Computed values

According to DFT-HSE06, 1T-platinum ditelluride (applied [1-100]–[11-20] shear of +2.25%) has a calculated VBM–CBM gap of 0.00 eV. When PtTe2 (layered 1T, P-3m1) is measured, the band gap is 0.5 eV (monolayer, scanning tunneling spectroscopy).